aluminum monoxycarbide (Al2CO) [#166], at 12 GPa; GGA-PBEsol (remark: doubtful); c-axis κ_lat at 300 K 24.21 W/m·K
RbNaLi2S2 [#99]; GGA-PBEsol (remark: doubtful); c-axis κ_lat at 300 K 0.995 W/m·K
AlB2N2P [#119], uniaxial strain ε = -1.5% along [110]; r²SCAN (remark: doubtful); c-axis κ_lat at 300 K 37.85 W/m·K
CdGa4Sb4S [#160]; r²SCAN (remark: doubtful); c-axis κ_lat at 300 K 8.633 W/m·K
In2PN [#115]; GGA-PBEsol (remark: doubtful: two programs disagree under PBEsol; metallic, and in good metals electrons carry most of the heat; the lattice part leaves out scattering by electrons, so may be too high); c-axis κ_lat at 300 K 23.78 W/m·K
YAlCO [#186]; r²SCAN (remark: doubtful); c-axis κ_lat at 300 K 20.93 W/m·K
In2Al2AsP3 [#160]; r²SCAN (remark: doubtful); c-axis κ_lat at 300 K 14.39 W/m·K
Sc4In2AlN7 [#160]; GGA-PBEsol (remark: doubtful); c-axis κ_lat at 300 K 6.618 W/m·K
wurtzite zinc telluride [#186]; GGA-PBEsol (remark: doubtful: two programs disagree under PBEsol); c-axis κ_lat at 300 K 18.73 W/m·K [measured: ZnTe (cubic, F-43m): thermal conductivity 0.18 W/(cm K) (300 K)]
In4P2AsSb [#156]; GGA-PBEsol (remark: doubtful); c-axis κ_lat at 300 K 8.571 W/m·K
MgCdSTe [#160]; GGA-PBEsol (remark: doubtful); c-axis κ_lat at 300 K 4.296 W/m·K
1T-HfS2 [P-3m1], +4.5% shear strain between [1-100] and [11-20]; rVV10 (remark: doubtful); c-axis κ_lat at 300 K 3.008 W/m·K
CuAu-ordered GaAlAs2 [#115], at 4 GPa; GGA-PBEsol (remark: doubtful: two programs disagree under PBEsol); c-axis κ_lat at 300 K 37.15 W/m·K [measured: Al0.5Ga0.5As (alloy, F-43m) at ambient pressure: thermal conductivity 11 W/(m K) (alloy)]
1T-tin(IV) selenide [#164], uniaxial strain ε = +2.25% along [1-100]; r2SCAN+D3(BJ) (remark: doubtful); c-axis κ_lat at 300 K 1.590 W/m·K [measured: unstrained SnSe2 (P-3m1): thermal conductivity 0.9 W/(m K) (single crystal, along c, 300 K, laser flash)]
r-boron nitride, uniaxial strain ε = -1% along [11-20]; rev-vdW-DF2 (remark: doubtful); c-axis κ_lat at 300 K 6.473 W/m·K [measured: unstrained BN (hexagonal, P63/mmc): thermal conductivity 3 W/(m K) (along c, approximate value)]
In2Ga2Al3As7 [#160]; r²SCAN (remark: doubtful); c-axis κ_lat at 300 K 10.43 W/m·K
PbSi5C6 [P-4m2]; r²SCAN (remark: doubtful); c-axis κ_lat at 300 K 32.53 W/m·K
CuGa2AsS2 [#119]; r²SCAN (remark: doubtful); c-axis κ_lat at 300 K 8.008 W/m·K
Cd2Hg3Zn3Te8 [#156]; GGA-PBEsol (remark: doubtful); c-axis κ_lat at 300 K 1.138 W/m·K
InGa2P3 [P63mc]; r²SCAN (remark: doubtful); c-axis κ_lat at 300 K 35.17 W/m·K
Cd5SSe4 [#160]; r²SCAN (remark: doubtful); c-axis κ_lat at 300 K 6.811 W/m·K
Zn8S5Te3 [P3m1]; r²SCAN (remark: doubtful); c-axis κ_lat at 300 K 6.251 W/m·K
GeSi2 [P-3m1], at 2 GPa; GGA-PBEsol (remark: doubtful: two programs disagree under PBEsol); c-axis κ_lat at 300 K 56.26 W/m·K
SnSi9 [#160]; GGA-PBEsol (remark: doubtful); c-axis κ_lat at 300 K 13.02 W/m·K